compound & space group & system & theory & remark & mean atomic volume [Å^3/atom] & expt. \\
\hline
monoclinic Ca2Ti2SnO8 & C2/m, monoclinic & +3% uniaxial strain along [001] & hybrid DFT (HSE06) & - & 13.0 & - \\
C14 Laves phase TaCo2 & - & -0.5% biaxial strain in the (0001) plane & PET-OMat-S (machine-learned potential) & - & 12.6 & unstrained TaCo2 (Fd-3m): volume 12.59 Å³/atom (diffraction) \\
tetragonal Y8AsP3Sb4 & I4/mmm, tetragonal & - & DFT-PBEsol & - & 25.6 & - \\
tetragonal La2RhCd4Ge2 & I4/mmm, tetragonal & - & DFT-PBEsol & - & 23.2 & - \\
triclinic C26H12S8 & P-1, triclinic & - & PET-MAD-S 1.6+D3(BJ) (machine-learned potential) & - & 12.8 & volume 12.85 Å³/atom (113 K, diffraction) \\
orthorhombic CdMg3Se4 & Pmm2, orthorhombic & - & MACE-MPA-0 (machine-learned potential) & - & 27.8 & - \\
hexagonal Mn4ZnGaN2 & P-6m2, hexagonal & - & hybrid DFT (HSE06) & doubtful & 13.6 & - \\
monoclinic Sc3SbO3 & C2/m, monoclinic & - & SevenNet-l3i5 (machine-learned potential) & - & 16.0 & - \\